DFT results

L12 MgAg₃ | PET-OMAD-S (machine-learned potential) | longitudinal speed of sound in a polycrystal: 4.024 km/s | transverse speed of sound in a polycrystal: 2.071 km/s | elastic Debye temperature: 268.9 K
zinc-blende ZnTe | PET-OMAD-S (machine-learned potential) | longitudinal speed of sound in a polycrystal: 3.749 km/s | transverse speed of sound in a polycrystal: 2.025 km/s | elastic Debye temperature: 221.5 K; vs experimental value: longitudinal speed of sound = 3.8 km/s (298 K), Debye temperature = 230 K (calorimetric, low-temperature heat capacity)
InAlN2 (R-3m), +3.38% shear strain between [1-100] and [0001] | PBEsol | longitudinal speed of sound in a polycrystal: 7.615 km/s | transverse speed of sound in a polycrystal: 4.449 km/s | elastic Debye temperature: 673.0 K
Cr (Im-3m), at 4 GPa | PET-OMAD-S (machine-learned potential) | longitudinal speed of sound in a polycrystal: 7.076 km/s | transverse speed of sound in a polycrystal: 3.524 km/s | elastic Debye temperature: 530.5 K; vs experimental value: Cr (Im-3m) at ambient pressure: longitudinal speed of sound = 6.608 km/s (polycrystal, 293 K), transverse speed of sound = 3860 m/s, or 3.86 km/s; Cr (bcc, Im-3m) at ambient pressure: Debye temperature = 630 K
GaB₃P₄ (P4̄3m, cubic) | PET-OMat-S (machine-learned potential) | longitudinal speed of sound in a polycrystal: 8.723 km/s | transverse speed of sound in a polycrystal: 5.362 km/s | elastic Debye temperature: 733.6 K
rock-salt AgCl | PBE | longitudinal speed of sound in a polycrystal: 3.113 km/s | transverse speed of sound in a polycrystal: 1.143 km/s | elastic Debye temperature: 137.9 K; vs experimental value: longitudinal speed of sound = 3.114 km/s (rock salt, 295 K, Hill average of single-crystal elastic constants, ultrasonic pulse), transverse speed of sound = 1.206 km/s (rock salt, 300 K, Hill average of single-crystal constants, ultrasonic pulse), Debye temperature = 183 K (298 K, calorimetric, fitted to room-temperature data)
GaB₃As₄ (P4̄3m, cubic) | PET-OMAD-S (machine-learned potential) | longitudinal speed of sound in a polycrystal: 6.332 km/s | transverse speed of sound in a polycrystal: 3.787 km/s | elastic Debye temperature: 498.2 K
CaTl (R-3m) | PET-OMAD-S (machine-learned potential) | longitudinal speed of sound in a polycrystal: 2.771 km/s | transverse speed of sound in a polycrystal: 1.474 km/s | elastic Debye temperature: 161.5 K
Ge5C3 (P-43m) | GFN1-xTB (tight binding) | longitudinal speed of sound in a polycrystal: 6.266 km/s | transverse speed of sound in a polycrystal: 3.568 km/s | elastic Debye temperature: 475.5 K
Ti3Pt (Pm-3n) | PET-OMAD-S (machine-learned potential) | longitudinal speed of sound in a polycrystal: 5.241 km/s | transverse speed of sound in a polycrystal: 2.856 km/s | elastic Debye temperature: 381.0 K
AlBP₂ (P3m1, trigonal), ε_biax = -1% in the (112̄0) plane | PBEsol | longitudinal speed of sound in a polycrystal: 8.906 km/s | transverse speed of sound in a polycrystal: 5.204 km/s | elastic Debye temperature: 688.8 K
fluorite-type In₂Au, 4 GPa | PET-OMAD-S (machine-learned potential) | longitudinal speed of sound in a polycrystal: 3.306 km/s | transverse speed of sound in a polycrystal: 1.356 km/s | elastic Debye temperature: 162.8 K; vs experimental value: In2Au (CaF2 type, Fm-3m) at ambient pressure: Debye temperature = 187 K (calorimetric, extrapolated to 0 K)
GeSiC2 (R3m), +1.6% biaxial strain in the (0001) plane | PBEsol | longitudinal speed of sound in a polycrystal: 8.995 km/s | transverse speed of sound in a polycrystal: 5.739 km/s | elastic Debye temperature: 822.7 K
cubic Mg₂Ge | PBEsol | longitudinal speed of sound in a polycrystal: 5.923 km/s | transverse speed of sound in a polycrystal: 3.699 km/s | elastic Debye temperature: 436.5 K; vs experimental value: Debye temperature = 488 K
PtBiSe (P213) | PET-OMAD-S (machine-learned potential) | longitudinal speed of sound in a polycrystal: 3.502 km/s | transverse speed of sound in a polycrystal: 1.709 km/s | elastic Debye temperature: 203.2 K
ordered Sc₀.₅In₀.₅N (R3m, rhombohedral), +1.5% strain applied along the [112̄0] axis | PBEsol | longitudinal speed of sound in a polycrystal: 6.168 km/s | transverse speed of sound in a polycrystal: 2.955 km/s | elastic Debye temperature: 402.8 K
cubic InAgCs₂Cl₆ | PET-OMAD-S (machine-learned potential) | longitudinal speed of sound in a polycrystal: 3.396 km/s | transverse speed of sound in a polycrystal: 1.709 km/s | elastic Debye temperature: 187.9 K
F2Pb (Fm-3m) | PET-OMAD-S (machine-learned potential) | longitudinal speed of sound in a polycrystal: 3.425 km/s | transverse speed of sound in a polycrystal: 1.551 km/s | elastic Debye temperature: 202.1 K; vs experimental value: longitudinal speed of sound = 3.407 km/s (fluorite, 298 K, Hill average of single-crystal elastic constants, resonance), transverse speed of sound = 1.7 km/s (fluorite, single crystal, 298 K, Hill average of single-crystal constants, resonance), Debye temperature = 219 K (cubic)
TaVAl6 (Cmmm) | PBE | longitudinal speed of sound in a polycrystal: 7.008 km/s | transverse speed of sound in a polycrystal: 4.352 km/s | elastic Debye temperature: 573.4 K
BN (F-43m) | PBE | longitudinal speed of sound in a polycrystal: 15.98 km/s | transverse speed of sound in a polycrystal: 10.51 km/s | elastic Debye temperature: 1890 K; vs experimental value: longitudinal speed of sound = 16000 m/s, or 16 km/s (zinc blende, orientational average, inelastic X-ray scattering), transverse speed of sound = 11200 m/s (zinc blende, orientational average, inelastic X-ray scattering), Debye temperature = 1700 K (zincblende, derived from infrared spectrum, infrared spectroscopy)
Hf₄CN₃ (Pm3̄m, cubic) | PET-OMAD-S (machine-learned potential) | longitudinal speed of sound in a polycrystal: 5.945 km/s | transverse speed of sound in a polycrystal: 3.514 km/s | elastic Debye temperature: 512.4 K
AlAg₂Y (Fm3̄m, cubic) | PET-OMAD-S (machine-learned potential) | longitudinal speed of sound in a polycrystal: 3.885 km/s | transverse speed of sound in a polycrystal: 1.517 km/s | elastic Debye temperature: 191.5 K
Al₄Os₃Co (Im3̄m, cubic) | LDA | longitudinal speed of sound in a polycrystal: 5.839 km/s | transverse speed of sound in a polycrystal: 3.181 km/s | elastic Debye temperature: 452.5 K
Li2ZnGe (F-43m) | PBEsol | longitudinal speed of sound in a polycrystal: 5.021 km/s | transverse speed of sound in a polycrystal: 3.128 km/s | elastic Debye temperature: 425.8 K